Computed values

Calculations on TiWO5 (Pm) (at 5 GPa) with GGA-PBEsol yield a cell volume per atom of 11.5 Å³ per atom.
Calculations on AlAg (R-3m) with r²SCAN yield a cell volume per atom of 16.4 Å³ per atom.
With SevenNet-l3i5 (machine-learned potential), we obtain for InGa2AlO6 (Cm) a cell volume per atom of 11.6 Å³ per atom.
Calculations on tetragonal In₂AlSb₃ (I4̄m2) with GGA-PBE yield a cell volume per atom of 34.3 Å³ per atom.
Calculations on ScAl3N4 (Pm-3m) with WC yield a cell volume per atom of 9.3 Å³ per atom.
With PBE+D3(BJ), we obtain for trigonal Tl₄Ga₄S₃Se₅ (P3m1) (-2% biaxial strain in the (0001) plane) a cell volume per atom of 25.6 Å³ per atom.
Calculations on trigonal In₃Al₃PAs₅ (P3m1) (-3% biaxial strain in the (0001) plane) with PET-OMAD-S (machine-learned potential) yield a cell volume per atom of 24.0 Å³ per atom.
Calculations on monoclinic AuCuPd (P2/m) with GGA-PBEsol yield a cell volume per atom of 14.5 Å³ per atom.
Calculations on hexagonal In₂GaAlO₆ (P6̄m2) with PBE+D3 yield a cell volume per atom of 11.6 Å³ per atom.
With GGA-PBE, we obtain for LaNi6Sn6 (P6/mmm) a cell volume per atom of 17.6 Å³ per atom.
Calculations on rhombohedral Hg₅S₄Se (R3m) (at 6 GPa) with GGA-PBEsol yield a cell volume per atom of 24.1 Å³ per atom.
With LDA, we obtain for tetragonal CrTiCN (P4/mmm) (-1% uniaxial strain along [100]) (remark: not the ground state) a cell volume per atom of 8.7 Å³ per atom.
Calculations on trigonal Si₂GeSn (P3m1) (-0.8% uniaxial strain along [11-20]) with PET-MAD-S 1.6 (machine-learned potential) yield a cell volume per atom of 24.2 Å³ per atom.
With PET-MAD-S 1.6 (machine-learned potential), we obtain for Mo (Im-3m) (at 5 GPa) a cell volume per atom of 15.4 Å³ per atom. Measurements on Mo (Im-3m) at ambient pressure find a volume of 15.59 Å³/atom (diffraction).
Calculations on tetragonal Ge₃Si (P4̄m2) with PET-OMAD-S (machine-learned potential) yield a cell volume per atom of 22.0 Å³ per atom.
Calculations on tetragonal Ba₂GaTaO₆ (P4/mmm) (+2.4% biaxial strain in the (100) plane) with GGA-PBEsol yield a cell volume per atom of 13.5 Å³ per atom.
Calculations on B1 BaS with MACE-MPA-0 (machine-learned potential) yield a cell volume per atom of 33.8 Å³ per atom. Measurements on it find a volume of 32.58 Å³/atom (diffraction).
Calculations on fcc Ir (Fm3̄m) with MACE-MPA-0 (machine-learned potential) yield a cell volume per atom of 14.3 Å³ per atom. Experimentally, Ir (Fm-3m) has a volume of 14.15 Å³/atom (diffraction).
With GGA-PBE, we obtain for hexagonal TaNbC₂ (P6̄m2) a cell volume per atom of 11.2 Å³ per atom.
Calculations on SnW2MoS8 (P3m1) (-3% uniaxial strain along [11-20]) with r2SCAN+D3(BJ) yield a cell volume per atom of 18.6 Å³ per atom.
With GGA-PBEsol, we obtain for rhombohedral Cd₂PI (R3m) (+3% uniaxial strain along [1-100]) a cell volume per atom of 31.0 Å³ per atom.
Calculations on monoclinic AlGaO₃ (C2/m) with MACE-MPA-0 (machine-learned potential) yield a cell volume per atom of 9.7 Å³ per atom.
With r²SCAN, we obtain for zincblende ZnS (-3.6% biaxial strain in the (001) plane) a cell volume per atom of 18.9 Å³ per atom. Measurements on unstrained ZnS (F-43m) find a volume of 20.51 Å³/atom (diffraction).
With GGA-PBEsol, we obtain for orthorhombic InGaAsP (Pmm2) a cell volume per atom of 24.0 Å³ per atom.